Formula & Symmetry & Case & experiment & Functional & Remark & Result \\
\hline
rhombohedral KLiNb2O6 & No. 146 & - & - & DFT-PBE & - & electron band mass 0.96 m_e \\
monoclinic CdHfSi2O7 & No. 5 & (100)-plane biaxial strain: -0.8% & - & PET-OMat-S (machine-learned potential) & - & mean atomic volume 12.5 Å3/atom \\
tetragonal CsLaNb2O7 & No. 123 & - & - & SCAN & doubtful: it includes the strain energy of another functional's geometry & E_form -3.19 eV per atom \\
monoclinic Ti2PdPtSi4 & No. 6 & using the Ti2PdNiSi4 cell parameters & - & DFT-PBE & doubtful & mean density of states in a window of roughly ±0.2 eV centred on EF 0.242 states/eV per atom \\
Rh & Fm-3m & at 6 GPa & Rh (Fm-3m) at ambient pressure: volume 13.75 Å³/atom (diffraction) & DFT (LDA) & - & mean atomic volume 13.0 Å3/atom \\
tetragonal Mn2AuZn & No. 123 & - & - & SevenNet-l3i5 (machine-learned potential) & doubtful: it relaxed to a cell whose proportions differ from the given one's by over 8% & Γ-point frequency of the computational cell's topmost phonon branch 219.8 1/cm \\
Fe & I4/mmm & -3% biaxial strain in the (100) plane, other dimensions held & - & PET-OMat-S (machine-learned potential) & doubtful & E(ε) − E(0) 31.86 meV/atom; average of the two in-plane principal stresses (tension taken as positive) -19.64 GPa \\
tetragonal Ba2LiScO4 & No. 123 & (001)-plane biaxial strain: -1% & - & DFT-PBEsol & - & hole effective mass (harmonic mean over directions) 0.906 m_e; E(ε) − E(0) 2.500 meV/atom; average of the two in-plane principal stresses (tension taken as positive) -2.220 GPa \\
LiNbO3 & P4mm & +3.38% shear strain between [001] and [110] & - & DFT-PBEsol & - & E(ε) − E(0) 1.666 meV/atom; shear component of the stress tensor 1.280 GPa \\
orthorhombic PdNiGe2 & No. 31 & - & - & vdW-DF & - & E_form -0.19 eV per atom \\
cubic Rb2WCl6 & No. 225 & using the Cs2WCl6 cell parameters & - & DFT-PBE & - & K0 5 GPa \\
orthorhombic Ga2AlAs2Sb & No. 44 & - & - & DFT-PBEsol & - & mean atomic volume 24.7 Å3/atom \\
AuBiTe2 & P3m1 & - & - & PET-OMat-S (machine-learned potential) & - & mean atomic volume 37.9 Å3/atom \\
Al4P3As & Cm & - & - & RPBE+D3 & - & calculated energy gap 1.62 eV \\
trigonal Hg6S5Te & No. 156 & - & - & DFT-PBE & - & crystallographic density Dx 7.220 g/cm³; average nearest-neighbour interatomic distance 2.621 Å; unit-cell parameter a 4.318 Å; unit-cell parameter c 21.25 Å; average distance from the Hg site to its 4 nearest neighbors 2.652 Å \\
hexagonal Co4GeSi & No. 187 & - & - & DFT (LDA) & - & mean density of states in a window of roughly ±0.2 eV centred on EF 1.017 states/eV per atom \\
orthorhombic CoFe & No. 65 & (001)-plane biaxial strain: -3% & - & DFT-PBEsol & - & longest Co bond length in the first coordination shell 2.431 Å; out-of-plane strain normal to (001) 2.122 % \\
trigonal MnFe2 & No. 164 & (10-10)-plane biaxial strain: -1.5% & - & DFT-PBE & - & net magnetization 1.69 μ_B/atom \\
zinc-blende GaN & F-43m & - & highest zone-centre phonon 552 cm⁻¹ & GFN1-xTB (tight binding) & without LO-TO splitting & highest phonon wavenumber at q = 0 (without LO–TO splitting) 409 1/cm \\
Sb3GaSe4Te2 & - & two-dimensional (2D) nanosheet, +6% equibiaxial in-plane strain & - & PET-OMAD-S+D3(BJ) (machine-learned potential) & - & E(ε) − E(0) 23.10 meV/atom; average in-plane stress (tensile positive) 2.375 N/m \\
monoclinic PdCoSi2 & No. 11 & - & - & DFT-PBE & - & crystallographic density Dx 6.882 g/cm³; average nearest-neighbour interatomic distance 2.327 Å; unit-cell parameter a 5.410 Å; unit-cell parameter b 3.299 Å; unit-cell parameter c 5.989 Å; conventional unit cell angle β 90.93 deg \\
AuSn & P3m1 & - & - & revTPSS & - & mean density of states in a window of roughly ±0.4 eV centred on EF 0.401 states/eV per atom \\
trigonal InGaSb2 & No. 156 & (0001)-plane biaxial strain: -3% & - & DFT-PBE & - & lowest zone-centre optic mode frequency (negative when imaginary) 30.29 1/cm \\
zinc-blende AlP & - & under +3.38% shear between [110] and [001] & unstrained AlP (F-43m): zone-centre TO phonon 54.6 meV (300 K) & PET-OMAD-S (machine-learned potential) & without LO-TO splitting & highest phonon wavenumber at q = 0 (without LO–TO splitting) 435 1/cm \\
trigonal LuCuNBr & No. 156 & - & - & GW (G0W0@PBE) & doubtful & calculated energy gap 2.38 eV \\
CdMnS2 & Cm & -1.6% uniaxial strain along [010] & - & DFT-PBEsol & - & unit-cell parameter a 6.876 Å; unit-cell parameter b 3.946 Å; unit-cell parameter c 6.560 Å; crystallographic density Dx 4.319 g/cm³; average nearest-neighbour interatomic distance 2.389 Å; shortest center-to-vertex distance in the S coordination polyhedron 2.353 Å \\
monoclinic SnSi3O8 & No. 12 & - & - & DFT (LDA) & - & calculated energy gap 3.32 eV \\
monoclinic PbCd3Se4 & No. 8 & (100)-plane biaxial strain: +2.4% & - & DFT (LDA) & - & mean atomic volume 28.2 Å3/atom \\
Hg6SSe5 & P3m1 & on the lattice of Cd6SSe5 & - & DFT-PBEsol & - & average nearest-neighbour interatomic distance 2.604 Å; average distance from the Hg site to its 4 nearest neighbors 2.616 Å \\
orthorhombic Sr2ZrTiO6 & No. 38 & - & - & WC & - & calculated energy gap 2.35 eV \\
tetragonal Sr2HfRuO6 & No. 123 & - & - & SevenNet-0 (machine-learned potential) & - & lowest zone-centre optic mode frequency (negative when imaginary) -137.5 1/cm \\
trigonal PtNi2Si6 & No. 164 & - & - & SevenNet-0 (machine-learned potential) & - & VRH shear modulus G 13.89 GPa; E_VRH 40.48 GPa; elastic stiffness constant C11 169.2 GPa; elastic stiffness constant C12 146.6 GPa; elastic stiffness constant C13 149.4 GPa; elastic stiffness constant C33 191.8 GPa \\